Task: estimate the DFT-r2SCAN result for B3N2P (I-4m2, No. 119).
Answer: cell volume per atom 7.7 Å3/atom

Task: estimate the DFT-PBEsol result for Hf2SiGeS2 (P-4m2).
Answer: cell volume per atom 16.5 Å3/atom

Q: What does PET-MAD-S 1.6 (machine-learned potential) give for Ba2N (dibarium nitride) (R-3m, No. 166)?
A: The cell volume per atom is 34.2 Å3/atom.
Experimentally, it has a volume of 35.03 Å³/atom (293 K, diffraction).

Q: What does SevenNet-0 (machine-learned potential) give for hexagonal tungsten monocarbide?
A: The cell volume per atom is 10.6 Å3/atom.
As measured, WC (P-6m2) has a volume of 10.38 Å³/atom (diffraction).

Q: What does DFT (LDA) give for Zr4CN3 (Pm-3m, No. 221)?
A: The cell volume per atom is 11.8 Å3/atom.

Q: What does DFT (LDA) give for sphalerite zinc telluride (-0.5% biaxial strain in the (001) plane)?
A: The cell volume per atom is 27.0 Å3/atom.
When unstrained ZnTe (F-43m) is measured, the volume is 28.22 Å³/atom (diffraction).

Task: estimate the DFT-PBE result for rocksalt lithium chloride (Fm-3m, No. 225).
Answer: cell volume per atom 17.1 Å3/atom
As measured, it has a volume of 17.00 Å³/atom (diffraction).

Q: What does PET-OMAD-S (machine-learned potential) give for Al2PSb (P3m1, No. 156)?
A: The cell volume per atom is 24.5 Å3/atom.

Q: What does PET-OMAD-S (machine-learned potential) give for Ta2Si (ditantalum silicide) (I4/mcm, No. 140)?
A: The cell volume per atom is 15.8 Å3/atom.

Task: estimate the DFT-PBEsol result for NiH (Fm-3m).
Answer: cell volume per atom 6.2 Å3/atom

Task: estimate the PET-MAD-S 1.6 (machine-learned potential) result for body-centered cubic elemental sodium (+1% biaxial strain in the (110) plane).
Answer: cell volume per atom 38.1 Å3/atom
Experimentally, unstrained Na (Im-3m) has a volume of 37.71 Å³/atom (5 K, diffraction).

Q: What does SevenNet-0 (machine-learned potential) give for B3 aluminium arsenide (+1.5% uniaxial strain along [001])?
A: The cell volume per atom is 23.6 Å3/atom.
In the lab, unstrained AlAs (F-43m) shows a volume of 22.67 Å³/atom (diffraction).

Q: What does r2SCAN+D3(BJ) give for wurtzite boron nitride (at 3 GPa)?
A: The cell volume per atom is 5.8 Å3/atom.
Measurements on BN (F-43m) at ambient pressure find a volume of 5.91 Å³/atom (diffraction).

Task: estimate the DFT (LDA) result for W2Ge3 (I4/mmm).
Answer: cell volume per atom 14.7 Å3/atom

Task: estimate the DFT (LDA) result for TiPtSi (F-43m, No. 216).
Answer: cell volume per atom 16.3 Å3/atom

Task: estimate the r2SCAN+rVV10 result for brucite MgH2O2 (P-3m1, No. 164) (+3% biaxial strain in the (0001) plane).
Answer: cell volume per atom 8.1 Å3/atom
In experiments on unstrained MgH2O2 (P-3m1), the volume is 8.15 Å³/atom (diffraction).

Q: What does DFT-PBEsol give for PbTiSe3 (P4mm)?
A: The cell volume per atom is 26.5 Å3/atom.

Q: What does PET-OMAD-S (machine-learned potential) give for CaCu5-type SrCu5?
A: The cell volume per atom is 15.3 Å3/atom.
Measurements on it find a volume of 16.21 Å³/atom (diffraction).

Task: estimate the DFT-PBEsol result for YSi2 (P6/mmm).
Answer: cell volume per atom 18.6 Å3/atom
As measured, YSi2 (P6/mmm) has a volume of 17.71 Å³/atom (diffraction).

Q: What does DFT-PBEsol give for half-Heusler LiAlSi?
A: The cell volume per atom is 17.2 Å3/atom.
In the lab, it shows a volume of 17.38 Å³/atom (diffraction).

Task: estimate the DFT-PBE result for CaF2 (Fm-3m) (-1% biaxial strain in the (001) plane).
Answer: cell volume per atom 13.7 Å3/atom
Measurements on unstrained CaF2 (Fm-3m) find a volume of 13.59 Å³/atom (diffraction).

Task: estimate the PET-OMAD-S (machine-learned potential) result for ScAlN2 (P3m1, No. 156).
Answer: cell volume per atom 12.3 Å3/atom

Task: estimate the PET-OMAD-S (machine-learned potential) result for Sc2AlN3 (I4/mmm, No. 139) (+3% uniaxial strain along [001]).
Answer: cell volume per atom 10.5 Å3/atom

Task: estimate the MACE-MPA-0 (machine-learned potential) result for NaCl-type strontium monosulfide (+1% uniaxial strain along [001]).
Answer: cell volume per atom 28.0 Å3/atom
As measured, unstrained SrS (Fm-3m) has a volume of 27.14 Å³/atom (diffraction).